Compound  Space group  Theory  Volume [Å3/atom]  measured
Ti₅MoCu₂  I4/mmm  DFT (PBE)  16  -
CaAlTiN3  P63mc  DFT (PBE)  11  -
NaSnP  P6₃mc  DFT (PBE)  26  -
Ra₂P₂PoS₅  P1̄  r2SCAN+D4  29  -
As₅Te₇I  Cm  r2SCAN+D3  30  -
Li₄Mn₄NiAs₄  P4mm  r2SCAN meta-GGA  17  -
Rh₃Be₅Si  Amm2  r2SCAN meta-GGA  11  -
CsSrGaF₆  F4̄3m  DFT (PBE)  19  -
MgTiO3  R32  r2SCAN+U  10  MgTiO3 (R-3): volume 10.26 Å³/atom (diffraction)
Rb2NiS2  Immm  r2SCAN meta-GGA  25  -
Tl₅Te₂Cl  I4/mcm  r2SCAN meta-GGA  33  -
K3FeS4  Fmm2  DFT (PBE)  28  -
NaCuAl₂O₄  P3̄m1  r2SCAN meta-GGA  10  -
monoclinic MnV₂O₆  -  r2SCAN meta-GGA  11  volume 11.39 Å³/atom (diffraction)
CdGaAlS₄  I4̄  HSEsol  22  -
CsYCoO₄  R3̄  r2SCAN+U  20  -
Be2PH  R-3m  r2SCAN meta-GGA  12  -
AgAuF₅  Imma  r2SCAN meta-GGA  19  -
ZnB₂S₄  I4̄  DFT (PBE)  16  -
Ba3BiAs  R3c  r2SCAN meta-GGA  48  -
Mg₂Ta₇H₁₁  C2/m  r2SCAN meta-GGA  10  -
KYCl₄  P2/c  r2SCAN0  32  -
Tl₃VO₆  Cm  r2SCAN+rVV10  17  -
Pb3Bi2Te6  R-3m  rev-vdW-DF2  35  -